1. TiNbNi2Zn2 (P-3m1), +0.75% biaxial strain in the (0001) plane: HLE17 electronic density of states near the Fermi level (within about 0.2 eV) 0.668 states/eV per atom
2. BaLaP2O8 (P-3m1): DFT-PBEsol theoretical energy gap 0.00 eV
3. Sc3CoIn2 (P4/mmm), at a pressure of 10 GPa: DFT-PBEsol unit-cell parameter a 3.058 Å, unit-cell parameter c 11.28 Å, density 6.667 g/cm^3, average nearest-neighbor distance 2.800 Å, distance from indium to the closest atom in its first coordination shell 2.983 Å, largest In–ligand distance in the first coordination shell 3.058 Å
4. Mn3SO8 (P2): DFT (r2SCAN) (remark: not the ground state) density 4.879 g/cm^3, average nearest-neighbor distance 1.749 Å, unit-cell parameter a 4.401 Å, b-axis length 5.350 Å, unit-cell parameter c 4.718 Å, β (conventional cell) 95.54 degrees
5. γ-ZrH (P42/mmc), -0.8% biaxial strain in the (001) plane: DFT-PBEsol lowest ω_opt(Γ) (< 0 if imaginary) 143.9 cm⁻¹
6. SrMnSn (P4/nmm), at a pressure of 2 GPa: DFT (r2SCAN) maximum spin magnetic moment on a single atom 4.103 Bohr magnetons
7. AuCd2GaS4 (I-42m), in the unit cell of AgCd2GaS4: DFT (r2SCAN) harmonic average of the effective mass of holes over crystal directions 0.411 m₀
8. Pd4CuAgSn2 (P4/nmm), at a pressure of 4 GPa: DFT (r2SCAN) ΔV/V0 -2.456 %
9. MnTe (P63/mmc): DFT (LDA) (remark: not the ground state) K0 52 GPa; vs observed: MnTe (F-43m): bulk modulus 37 GPa (film, from Brillouin-scattering elastic constants)
10. Bi2YInO6 (Pc): r2SCANh theoretical energy gap 4.12 eV
11. beta-FeSi2, -3% equibiaxial strain in (010): WC theoretical energy gap 0.86 eV; vs observed: unstrained FeSi2 (Cmce): band gap 0.88 eV (thermal gap, extrapolated to 0 K, intrinsic resistivity)
12. Zr2RuPt3Si4 (P-4m2), at 10 GPa: DFT-PBEsol electronic density of states near the Fermi level (within about 0.2 eV) 0.329 states/eV per atom
13. Pb2Bi2S5 (P-3m1), P-3m1 order with 0% unlike pairs: hybrid DFT (HSE06) electronic density of states near the Fermi level (within about 0.4 eV) 0.360 states/eV per atom
14. ZrB12 (Fm-3m), +2% biaxial strain in the (001) plane: hybrid DFT (HSE06) electronic density of states near the Fermi level (within about 0.4 eV) 0.088 states/eV per atom, E(ε) − E(0) 10.39 meV atom⁻¹, avg. in-plane stress (+ = tension) 10.52 GPa
15. BaRh3Pb2 (P6/mmm), in the unit cell of BaRh3Sn2: hybrid DFT (HSE06) theoretical energy gap 0.00 eV
16. V3Fe (Pm-3n): DFT (r2SCAN) VRH Poisson's ratio 0.318, longitudinal wave velocity of the polycrystalline aggregate 7.137 km s⁻¹, speed of sound (shear waves, polycrystal) 3.685 km s⁻¹, Debye temperature ΘD from the average sound velocity 532.3 K
17. C24H18N6 (P-1): rVV10 lowest ω_opt(Γ) (< 0 if imaginary) 31.20 cm⁻¹
18. CoCu3 (P4/nmm): SevenNet-0 (machine-learned potential) K0 152 GPa
19. CaF2 (Fm-3m), +3% biaxial strain parallel to (110), zero out-of-plane strain: hybrid DFT (HSE06) (remark: doubtful) E(ε) − E(0) 13.56 meV atom⁻¹
20. CaLaY2Te4 (Cmmm): PET-OMat-S (machine-learned potential) V/N 31.1 Å^3/atom
21. TaWCo4 (P-3m1): hybrid DFT (HSE06) theoretical energy gap 0.00 eV
22. Ca2Si3O8 (C2/m): HSE06+BSE Eb^exc of the direct-exciton ground state 0.754 eV, lowest dipole-allowed exciton energy 5.908 eV, index of refraction at 589 nm (excitons included) 1.768
23. TiMo4 (C2/m), +3% biaxial strain in the (010) plane: DFT-PBEsol V/N 15.8 Å^3/atom
24. Mg6Te5Se (C2/m), -3.6% uniaxial strain along [010]: DFT-PBEsol V/N 24.3 Å^3/atom
25. MoWIr6Ge8 (R3), at a pressure of 4 GPa: BEEF-vdW electronic density of states near the Fermi level (within about 0.4 eV) 0.482 states/eV per atom
26. Ti2MnFeIr2Al2 (P-4m2), in the unit cell of Hf2MnFeIr2Al2: SCAN+rVV10 magnetic moment 0.48 μ_B/atom
27. rock-salt YS: DFT (LDA) electronic density of states near the Fermi level (within about 0.2 eV) 0.412 states/eV per atom, mean magnitude of the group velocity on the Fermi surface 9.643 10⁵ m/s
28. In8GaSi (P1): DFT-PBEsol ΔEf 0.09 eV/atom
29. TiPtPb (F-43m): hybrid DFT (HSE06) ΔEf -0.66 eV/atom
30. Ag4SnSb (P4mm): DFT (r2SCAN) ΔEf 0.06 eV/atom
31. LiNaAl2Se4 (Fmm2): hybrid DFT (HSE06) unit-cell parameter a 7.832 Å, b-axis length 7.833 Å, unit-cell parameter c 12.94 Å, density 3.346 g/cm^3, average nearest-neighbor distance 2.479 Å
32. Sc4NO3 (Pm-3m): GAM electronic density of states near the Fermi level (within about 0.2 eV) 0.371 states/eV per atom, Hill shear modulus 111.7 GPa, VRH-averaged elastic modulus E 275.1 GPa, elastic stiffness coefficient c11 341.9 GPa, elastic stiffness coefficient c12 85.41 GPa, elastic stiffness coefficient c44 101.8 GPa